r2SCAN+rVV10 gives CsSrVSe$_{4}$ (P2$_{1}$/m) a distance to the next valence band of 0.11 eV.

r2SCAN meta-GGA predicts that ScRhPdPt (Pmmm) has a field gradient Vzz (Pd) of -4.94 ×10²¹ V/m², a field gradient's asymmetry (Pd) of 0.37, a quadrupole coupling size (Pd) of 78.9 MHz and a highest NQR line (Pd) of 23.1 MHz.

r2SCAN+rVV10 gives CsYSe4 (P4/nbm) a theoretical band gap of 0.77 eV.

r2SCAN meta-GGA gives Ba$_{2}$YTaO$_{6}$ (C2/m) a mean Bader charge (Ba) of 1.58 e, a mean Bader charge (Y) of 2.21 e, a mean Bader charge (Ta) of 3.00 e and a mean Bader charge (O) of -1.40 e.

r2SCAN meta-GGA predicts that BaLa2Pt9 (R-3m) has an elastic constant (C11) of 233 GPa, an elastic constant (C12) of 124 GPa, an elastic constant (C13) of 115 GPa, an elastic constant (C33) of 254 GPa, an elastic constant (C44) of 50.7 GPa and an elastic constant (C14) of 13.8 GPa.

r2SCAN meta-GGA gives TaW$_{2}$Mo$_{5}$ (I4/mmm) a field gradient Vzz (Ta) of 1.73 ×10²¹ V/m², a field gradient's asymmetry (Ta) of 0.00, a quadrupole coupling size (Ta) of 133 MHz, a highest NQR line (Ta) of 28.5 MHz, a field gradient Vzz (W) of -3.92 ×10²¹ V/m² and a field gradient's asymmetry (W) of 0.39.

r2SCAN+rVV10 shifted to the HSE06 gap predicts that Li2YBiTe4 (P2/m) has a refractive index at 589 nm (along a) of 3.98, a refractive index at 589 nm (perpendicular to the ab plane) of 4.21 and a refractive index at 589 nm (along b) of 4.34.

r2SCAN meta-GGA gives Ni$_{2}$B (Fddd) an interband ε2 (0.5 eV) of 69, an interband ε2 (0.75 eV) of 48, an interband ε2 (1 eV) of 40, an interband ε2 (1.25 eV) of 34, an interband ε2 (1.5 eV) of 27 and an interband ε2 (2 eV) of 20.

r2SCAN+U predicts that BiCrO$_{3}$ (Pnma) has a hole mass (along c) of 0.95 m_e, a hole mass (along b) of 1.5 m_e and a hole mass (along a) of 1.7 m_e.

r2SCAN meta-GGA gives Y$_{6}$CP$_{2}$ (P2$_{1}$/c) a field gradient Vzz (C) of -0.47 ×10²¹ V/m², a field gradient's asymmetry (C) of 0.94, a field gradient Vzz (P) of -2.37 ×10²¹ V/m² and a field gradient's asymmetry (P) of 0.72.

r2SCAN meta-GGA predicts that BaYAu$_{2}$ (P4/mmm) (remark: metallic, and in good metals electrons carry most of the heat) has an electronic thermal conductivity by Wiedemann Franz at 300 K of 24 W/(m K), a bulk over shear modulus of 2.73, a longitudinal sound speed of 2.97 km/s, a transverse sound speed of 1.47 km/s, a mean sound speed of 1.65 km/s, a Debye temperature of 164 K and a minimum lattice thermal conductivity of 0.37 W/(m K).

r2SCAN+U+rVV10 shifted to the HSE06 gap gives C$_{8}$H$_{16}$Mn$_{3}$N$_{6}$O$_{16}$ (P$\bar{1}$) an onset of direct absorption at 1 per μm of 5.33 eV, a theoretical onset above band gap of 1.63 eV, an onset of direct absorption at 10 per μm of 5.52 eV, a direct absorption at 589 nm of 0.00 per μm and an efficiency of an ideal solar cell 0.5 μm thick by direct absorption of 0.1 %.

r2SCAN+U predicts that CsUF6 (R-3) has a theoretical least direct gap of 3.03 eV and a theoretical band gap with spin-orbit coupling of 2.71 eV.

r2SCAN meta-GGA gives La$_{2}$NiIr (Amm2) a states at the Fermi level per eV per atom of its element (La 5d) of 0.63, a states at the Fermi level per eV per atom of its element (La 4f) of 0.064, a states at the Fermi level per eV per atom of its element (Ni 3d) of 0.24 and a states at the Fermi level per eV per atom of its element (Ir 5d) of 0.23.

r2SCAN meta-GGA predicts that BaScSn (P4/nmm) has a field gradient Vzz (Ba) of 0.69 ×10²¹ V/m², a field gradient's asymmetry (Ba) of 0.00, a quadrupole coupling size (Ba) of 3.92 MHz, a highest NQR line (Ba) of 1.96 MHz, a field gradient Vzz (Sc) of 0.98 ×10²¹ V/m² and a field gradient's asymmetry (Sc) of 0.00.

r2SCAN+rVV10 predicts that Ti2Se2S (R-3m) has a states at the Fermi level per eV per atom of its element (Ti 3d) of 0.73, a states at the Fermi level per eV per atom of its element (Se 4p) of 0.17 and a states at the Fermi level per eV per atom of its element (S 3p) of 0.094.

r2SCAN+U gives Sr$_{2}$YWO$_{6}$ (C2/m) a mean Bader basin volume (Sr) of 16.8 Å³, a mean Bader basin volume (Y) of 11.9 Å³, a mean Bader basin volume (W) of 9.6 Å³ and a mean Bader basin volume (O) of 14.2 Å³.

r2SCAN+rVV10 predicts that Cs$_{2}$Y$_{2}$PaS$_{6}$ (C2/m) has an electron mass (at 20° from [101]) of 1.1 m_e, an electron mass (along b) of 1.3 m_e and an electron mass (at 8° from [10−1]) of 1.4 m_e.

r2SCAN meta-GGA predicts that Pt2DySi2 (P4/nmm, tetragonal) (remark: metallic, and in good metals electrons carry most of the heat) has a bulk over shear modulus of 4.39, a longitudinal sound speed of 4.32 km/s, a transverse sound speed of 1.80 km/s, a mean sound speed of 2.04 km/s, a Debye temperature of 236 K and a minimum lattice thermal conductivity of 0.67 W/(m K).

r2SCAN+rVV10 gives SmBi (Fm-3m) a mean Bader charge (Sm) of 1.56 e and a mean Bader charge (Bi) of -1.56 e.

r2SCAN meta-GGA predicts that TiNiZn (Cmcm) has a quadrupole coupling size (Ni) of 9.89 MHz, a highest NQR line (Ni) of 4.94 MHz, a field gradient Vzz (Zn) of 5.87 ×10²¹ V/m², a field gradient's asymmetry (Zn) of 0.27, a quadrupole coupling size (Zn) of 17.3 MHz and a highest NQR line (Zn) of 5.12 MHz.

r2SCAN meta-GGA predicts that CaLa$_{2}$Ni$_{9}$ (R$\bar{3}$m) has a states at the Fermi level per eV per atom of its element (Ca 3d) of 0.13, a states at the Fermi level per eV per atom of its element (La 5d) of 0.28, a states at the Fermi level per eV per atom of its element (La 4f) of 0.035 and a states at the Fermi level per eV per atom of its element (Ni 3d) of 0.55.

HSE06 hybrid DFT predicts that Be$_{3}$Mn$_{4}$Ge$_{3}$O$_{12}$S (P$\bar{4}$3n) has a sizes of the largest moments within atomic spheres (Mn) of 4.11 μB.

r2SCAN+U+rVV10 gives RbPbMn$_{2}$I$_{8}$ (P$\bar{3}$) a theoretical whole band gap of the insulating spin of 3.27 eV.

r2SCAN + spin-orbit coupling predicts that AgMnCr$_{4}$S$_{8}$ (F$\bar{4}$3m) has a spin magnetisation of 0.72 T.

r2SCAN meta-GGA predicts that Zr$_{2}$ZnAs (P2$_{1}$/m) has a unscreened plasma energy of free electrons of 3.55 eV, a least unscreened plasma energy over polarisations of 2.41 eV, a lowest plasmon of 17.37 eV, a sunlight absorbed by an opaque piece of 50 %, a daylight through a 10 nm film of 29 % and a width of hyperbolic range of 0.00 eV.

r2SCAN meta-GGA predicts that RhPt2Cu8 (C2/m) has a permittivity at 633 nm (ε1) of -11 and a permittivity at 633 nm (ε2) of 21.

r2SCAN+rVV10 gives Cs$_{2}$NpBr$_{4}$Cl$_{2}$ (C2/m) a hole mass (along a) of 22 m_e and a hole mass (along b) of 46 m_e.

r2SCAN meta-GGA gives La$_{3}$RhGa$_{3}$Sn$_{2}$ (P$\bar{6}$2m) a states at Fermi level with spin-orbit coupling of 0.42 per eV per atom.

HSE06 hybrid DFT predicts that Pr$_{3}$WO$_{6}$Cl$_{3}$ (P6$_{3}$/m) (remark: 4f levels left out) has a theoretical least direct gap of 4.51 eV, a theoretical band gap with spin-orbit coupling of 4.49 eV and a theoretical least direct gap with spin-orbit coupling of 4.49 eV. Experiment gives Pr3WO6Cl3 (P63/m) an optical gap of 3.34 eV (powder, diffuse reflectance).

r2SCAN meta-GGA predicts that Y$_{6}$RhSn$_{2}$ (P$\bar{6}$2m) has a bulk modulus of 64 GPa.

r2SCAN+U predicts that Sr$_{2}$La$_{2}$Cu$_{3}$FeO$_{10}$ (Pbam) has a states at the Fermi level of 0.15 per eV per atom.